Q: What does r2SCAN+rVV10 give for NbS2 (P-3m1)?
A: The density of electronic states g(E) within roughly 0.2 eV on either side of the Fermi level is 0.595 states/eV per atom and the mean Fermi speed is 4.527 10⁵ m/s.

Q: What does PBEsol give for rock salt CaO (No. 225)?
A: The volume per atom is 14 A^3/atom.
Experiment gives it a volume of 13.92 Å³/atom (300 K, diffraction).

Q: What does PET-OMat-S (machine-learned potential) give for InGaAs₂ (No. 156) (with the lattice vectors of InGaSb₂) (remark: without LO-TO splitting)?
A: The top zone-centre optical mode is 168 cm⁻¹.

Q: What does HSE06 give for HfMoS₅ (No. 6) (external pressure of 2.5 GPa)?
A: The calculated bandgap energy is 0.0 eV.

Task: estimate the PBE result for BiSe2 (P63/mmc) (remark: doubtful: it includes the strain energy of another functional's geometry).
Answer: E_form -0.1 eV/atom

Q: What does GFN1-xTB (tight binding) give for rock salt PbTe (-1% isotropic strain within the (110) plane)?
A: The volume per atom is 30 A^3/atom.
When unstrained PbTe (Fm-3m) is measured, the volume is 33.73 Å³/atom (diffraction).

Task: estimate the PBEsol result for Fe₂SSe (No. 11) (uniaxially strained by -2% along [100]).
Answer: net spin moment 0.0 μB per atom

Q: What does PBEsol give for wurtzite CdTe (P63mc)?
A: The isotropic shear modulus μ (Hill approximation) is 13.80 GPa, the Hill-averaged Young's modulus is 37.31 GPa, the C11 is 61.15 GPa, the C12 is 35.11 GPa and the C13 is 28.27 GPa.
In the lab, CdTe (F-43m) shows a shear modulus of 13.9 GPa (polycrystal). In the lab, CdTe (zincblende, F-43m) shows a Young's modulus of 37 GPa.

Q: What does PBE give for Ba₂In₂O₅ (No. 46) (uniaxially strained by +1% along [001])?
A: The strain energy Es is 0.542 meV per atom and the axial stress under uniaxial loading (tensile positive) is 1.085 GPa.

Q: What does r2SCAN+D3(BJ) give for GaAl₃N₄ (No. 8) (Cm configuration, 42% heteroatomic pairs) (remark: doubtful: it includes the strain energy of another functional's geometry)?
A: The energy relative to the Pm ordering is 0.971 meV per atom.

Q: What does vdW-DF-cx give for PtS₂ (No. 164)?
A: The B0 is 57 GPa.

Task: estimate the r²SCAN result for Nb2RuCu (P4/mmm) (-3% uniaxial strain along [001]).
Answer: density of electronic states g(E) within roughly 0.2 eV on either side of the Fermi level 0.730 states/eV per atom, mean Fermi speed 3.073 10⁵ m/s, strain energy Es 4.047 meV per atom and axial stress under uniaxial loading (tensile positive) -2.362 GPa

Task: estimate the PBEsol result for PbCdS₂O₆ (No. 6) (with the lattice vectors of PbCdSe₂O₆).
Answer: nearest-neighbor distance averaged over all atoms 1.727 Å and ⟨d⟩ from the S site to its 3 NNs 1.555 Å

Task: estimate the rev-vdW-DF2 result for TiReS4 (P-6m2) (at 2 GPa).
Answer: volume per atom 17 A^3/atom

Task: estimate the MACE-MPA-0 (machine-learned potential) result for H₂CdGeO₄ (No. 6) (-0.5% isotropic strain within the (001) plane).
Answer: strain energy Es 0.303 meV per atom and mean in-plane normal stress in the tension-positive convention -1.037 GPa

Q: What does PBEsol give for Li₂SbVO₆ (No. 148)?
A: The harmonic mean of the directional hole effective masses is 1.838 m_e, the isotropic shear modulus μ (Hill approximation) is 99.27 GPa, the Hill-averaged Young's modulus is 245.8 GPa, the C11 is 282.6 GPa and the C12 is 59.26 GPa.

Task: estimate the MACE-MPA-0 (machine-learned potential) result for CaPbSn₂O₆ (No. 38).
Answer: E_form -1.9 eV/atom

Q: What does LDA give for ZnGeO₂ (No. 99) (remark: doubtful: it includes the strain energy of another functional's geometry)?
A: The E_form is -1.2 eV/atom.

Task: estimate the PBEsol result for AuBe (No. 166).
Answer: E_form 0.0 eV/atom

Q: What does PBEsol give for Sc₅In₂N₇ (No. 12) (-2.25% isotropic strain within the (001) plane) (remark: doubtful)?
A: The harmonic mean of the directional hole effective masses is 0.491 m_e.

Q: What does SCAN give for NbMo (No. 166) (with the lattice vectors of WMo)?
A: The density of electronic states g(E) within roughly 0.2 eV on either side of the Fermi level is 0.887 states/eV per atom.

Task: estimate the PBE result for Ca₂MnZn₂Ga₉ (No. 21).
Answer: volume per atom 19 A^3/atom

Task: estimate the PBE result for wurtzite InSb.
Answer: volume per atom 36 A^3/atom
Measurements on InSb (F-43m) find a volume of 33.85 Å³/atom (diffraction).

Task: estimate the PET-MAD-S 1.6+D3(BJ) (machine-learned potential) result for In₈Se₇S (No. 156).
Answer: E_form -0.7 eV/atom